{"formula": "Nb4W2SiGe3", "sg": "Amm2", "xc": "DFT (PBEsol)", "bulk modulus K [GPa]": 213}
{"formula": "(100)-oriented Pd8SbSe2 surface", "sg": "C2/m", "case": "thickness t = 20.9 Å", "xc": "PET-MAD-S 1.6 (machine-learned potential)", "surface energy [J m-2]": 0.69}
{"formula": "stannous bromide (SnBr2)", "sg": "P63/m", "case": "neutral Br self-interstitial (Br_i), supercell of 36 atoms, under tin-rich conditions", "xc": "DFT-LDA", "remark": "doubtful: it includes the strain energy of another functional's geometry", "E_form [eV]": 1.79}
{"formula": "(100)-oriented BaMgO2 surface", "sg": "P4/nmm", "case": "thickness t = 7.8 Å", "xc": "HISS", "electron affinity [eV]": 0.95}
{"formula": "VGa2Al8", "sg": "P-1", "xc": "PET-OMAD-S (machine-learned potential)", "Voigt–Reuss–Hill shear modulus [GPa]": 34.15, "polycrystalline Young's modulus (Hill) [GPa]": 90.34, "isotropic Poisson ratio (VRH)": 0.323, "longitudinal wave speed cL in a polycrystal [km/s]": 5.776, "transverse sound velocity vt of the polycrystalline aggregate [km/s]": 2.955, "Debye temperature from elastic constants [K]": 393.8}
{"formula": "TaSn2S3Se3", "sg": "P3m1", "case": "neutral Se-on-Sn antisite (SeSn) (site 2 of 2), pure-element reservoirs, 36-atom supercell", "xc": "HSE06+D3(BJ)", "remark": "doubtful: it includes the strain energy of another functional's geometry", "E_form [eV]": 2.35}
{"formula": "Ag4GeSb3Te8", "sg": "R-3m", "case": "neutral vacancy on the Ag sublattice (VAg) (site 1 of 2), pure-element reservoirs, 32-atom supercell", "xc": "PET-OMat-S (machine-learned potential)", "E_form [eV]": 0.13}
{"formula": "(110)-oriented CaMgLa2 surface", "sg": "P4mm", "case": "thickness t = 7.8 Å", "xc": "hybrid DFT (HSE06)", "remark": "doubtful: it includes the strain energy of another functional's geometry", "surface energy [J m-2]": 0.65}
{"formula": "GaAl3P4", "sg": "Amm2", "case": "neutral vacancy on the Al sublattice (VAl) (site 2 of 2), 32-site supercell", "xc": "hybrid DFT (HSE06)", "remark": "doubtful: the moment doesn't fit the electron count, so bands are partly filled on this k-mesh", "calculated largest energy gap near the Fermi level [eV]": 0.991, "calculated E_LUMO − E_HOMO [eV]": 0.000, "total magnetization of the cell [μ_B]": 2, "largest atomic spin magnetic moment [μ_B]": 0.331}
{"formula": "(10-10)-oriented Sc3Pd2In3 surface", "sg": "P-62m", "case": "thickness t = 6.4 Å", "xc": "DFT (PBEsol)", "E_vac − EF [eV]": 3.71}
{"formula": "Mg3La4Ge", "sg": "P4/mmm", "xc": "DFT (PBEsol)", "stiffness matrix element C33 [GPa]": 49.49, "stiffness matrix element C44 [GPa]": 29.73, "isotropic Poisson ratio (VRH)": 0.265, "longitudinal wave speed cL in a polycrystal [km/s]": 3.765, "transverse sound velocity vt of the polycrystalline aggregate [km/s]": 2.128, "Debye temperature from elastic constants [K]": 230.2}
{"formula": "(10-10)-oriented RuCuZn2 surface", "sg": "R-3m", "case": "thickness t = 7.7 Å", "xc": "hybrid DFT (HSE06)", "remark": "doubtful: it includes the strain energy of another functional's geometry", "surface energy [J m-2]": 1.52}
{"formula": "K2Mg2AsSb", "sg": "P4mm", "xc": "hybrid DFT (HSE06)", "a-axis lattice constant [angstrom]": 4.682, "c lattice constant [angstrom]": 8.062, "density ρ [g/cc]": 3.040, "average nearest-neighbor distance ⟨dNN⟩ [angstrom]": 3.043, "average distance between Sb and its 4 nearest neighbours [angstrom]": 2.883}
{"formula": "(11-20)-oriented YZnAsO surface", "sg": "R-3m", "case": "thickness t = 9.8 Å", "xc": "DFT-LDA", "calculated E_gap [eV]": 0.97, "experiment": "bulk YZnAsO (P4/nmm): band gap = 1.9 eV (optical)"}
{"formula": "V2CdBr6", "case": "neutral Br vacancy (next to 1 Cd and 2 V) in a sheet, 27-atom cell", "xc": "DFT (r2SCAN)", "remark": "not the ground state; doubtful", "electron affinity [eV]": 5.65}
{"formula": "CoFe", "sg": "Pm-3m", "xc": "DFT (PBEsol)", "net magnetization [μB per atom]": 2.21, "experiment": "saturation moment per atom = 2.4 μB (nearly complete atomic order)"}